Simulation summary

orthorhombic Al6Zn6ScY2 in Fmmm, orthorhombic, -1.2% uniaxial strain along [001]
functional: r²SCAN
a-axis lattice constant: 5.690 angstrom
cell length b: 11.04 angstrom
cell length c: 16.86 angstrom
volumetric mass density: 4.872 g/cm^3
mean nearest-neighbor separation: 2.569 angstrom
distance from yttrium to the closest atom in its first coordination shell: 3.048 angstrom

cubic ZrO2
functional: HSE
volume per atom: 10.9 Å³ per atom
experimental value: volume = 10.99 Å³/atom (diffraction)